AlGa$_2$P$_2$As [Imm2, #44]
functional: DD-RSH-CAM
calculated bandgap: 2.15 eV

TiSe$_2$ [P2$_1$/c, #14]
functional: r2SCAN
avg. distance from Ti to its 7 NNs: 2.631 Å

Ni3Al2Si [P4/mmm]
functional: PBEsol
incompressibility: 184 GPa

AlInZnTe$_4$ [I$\bar{4}$, #82]
functional: r2SCAN
calculated bandgap: 1.55 eV

In$_3$Cd$_3$P$_3$SeS$_2$ [Cm, #8]
functional: PBEsol
aggregate compressional wave velocity V$_P$: 4.370 km/s
transverse acoustic velocity v$_T$ in polycrystalline form: 2.222 km/s
elastic Debye temperature θ$_D$: 251.5 K

GeHf3C3Sn [Amm2]
functional: PET-OMat-S (machine-learned potential)
remark: doubtful: the cell is unstable against strain in DFT
polycrystalline shear modulus in the Voigt-Reuss-Hill approximation: 27.53 GPa
E$_{Hill}$: 75.42 GPa
Hill-averaged Poisson ratio: 0.370
aggregate compressional wave velocity V$_P$: 3.978 km/s
transverse acoustic velocity v$_T$ in polycrystalline form: 1.809 km/s
elastic Debye temperature θ$_D$: 228.2 K

Ga$_2$CdO$_4$ [P$\bar{4}$2m, #111]
functional: WC
calculated min. direct gap: 1.450 eV
expt.: Ga2CdO4 (Fd-3m): band gap 3.5 eV (powder, diffuse reflectance)

CuBaO$_2$ [Cmmm, #65]
functional: PBEsol+DMFT
largest screened d-shell local moment in the paramagnetic phase: 0.099 Bohr magnetons
largest equal-time local magnetic moment of any d shell: 0.674 Bohr magnetons
quasiparticle mass enhancement: 1.223

BiCo$_4$In$_4$Sb$_3$ [P$\bar{4}$3m, #215], uniaxial strain ε = +1% along [110]
functional: r2SCAN
remark: without LO-TO splitting
maximum zone-center phonon frequency (no LO-TO splitting): 194 cm⁻¹

triclinic Hg$_2$MnZnS$_2$Se$_2$ [P1], (001) plane strained biaxially by +3%, remaining dimensions unchanged
functional: r2SCAN+rVV10
largest local magnetic moment (spin contribution): 4.431 Bohr magnetons

TaCa$_2$N$_3$ [C2/c, #15]
functional: r2SCAN
remark: without LO-TO splitting
maximum zone-center phonon frequency (no LO-TO splitting): 776 cm⁻¹

Bi$_3$K$_3$TeS$_2$Se$_3$ [Cm, #8]
functional: LDA
remark: doubtful: it includes the strain energy of another functional's geometry
KBiSSe–KBiTeSe mixing energy (R3m endmembers as reference): 15.57 meV per atom

Ge$_2$Sb$_2$S$_2$Te$_3$ [R3m, #160]
functional: rVV10
electron effective mass m*: 0.24 m_0

L12 Pt$_3$Mn, +1.6% (110) biaxial strain, out-of-plane dimension fixed
functional: r2SCAN
near-Fermi-level density of states (DOS, window half-width ≈ 0.2 eV): 0.743 states/eV per atom
mean carrier speed at the Fermi energy: 4.619 10⁵ m/s
spin polarization near the Fermi level: 18.68 %
largest local magnetic moment (spin contribution): 4.181 Bohr magnetons
strain energy: 12.05 meV per atom
direction-averaged in-plane stress σ$_{ip}$ (positive for tension): 7.596 GPa
expt.: unstrained Pt3Mn (Pm-3m): ordered moment 3.6 μB (for Mn, 77 K, neutron diffraction with magnetization)

SnTiZrS$_6$ [P3m1, #156]
functional: rVV10
lowest q = 0 optical phonon frequency ν$_{opt}$ (minus sign if imaginary): -56.42 cm⁻¹

Al$_4$Cu$_2$Ir [Cmmm, #65]
functional: rSCAN
near-Fermi-level density of states (DOS, window half-width ≈ 0.2 eV): 0.229 states/eV per atom

Rb3HCl2 [P-3m1]
functional: PBEsol
C$_{33}$: 22.41 GPa
C$_{44}$: 11.18 GPa
Hill-averaged Poisson ratio: 0.266
aggregate compressional wave velocity V$_P$: 2.961 km/s
transverse acoustic velocity v$_T$ in polycrystalline form: 1.672 km/s
elastic Debye temperature θ$_D$: 173.9 K

CrCu$_2$S$_4$ [P$\bar{4}$2m, #111]
functional: LDA
mean atomic volume: 18.5 Å³/atom

PtNb$_2$ [I4/mcm, #140], under 3 GPa pressure
functional: HSE06
lowest q = 0 optical phonon frequency ν$_{opt}$ (minus sign if imaginary): 97.48 cm⁻¹

AlIn$_3$P$_3$As [R3m, #160], same cell size and shape as In$_3$AlP$_3$Sb
functional: r2SCAN
remark: doubtful
average high-frequency dielectric constant: 9.954
directionally averaged long-wavelength refractive index: 3.155

epsilon1-Cu$_3$Ge [Pmmn, #59], +1.5% (001) biaxial strain
functional: PBEsol
near-Fermi-level density of states (DOS, window half-width ≈ 0.2 eV): 0.264 states/eV per atom
direction-averaged in-plane stress σ$_{ip}$ (positive for tension): 2.663 GPa

HgBeS2 [Cm]
functional: HSE06
remark: without LO-TO splitting
maximum zone-center phonon frequency (no LO-TO splitting): 555 cm⁻¹

AlGa$_3$As$_2$Sb$_2$ [P3m1, #156], -1% (11$\bar{2}$0) biaxial strain
functional: PBEsol
remark: without LO-TO splitting
maximum zone-center phonon frequency (no LO-TO splitting): 351 cm⁻¹

InCuLaSr [F$\bar{4}$3m, #216]
functional: r2SCAN
mean atomic volume: 29.1 Å³/atom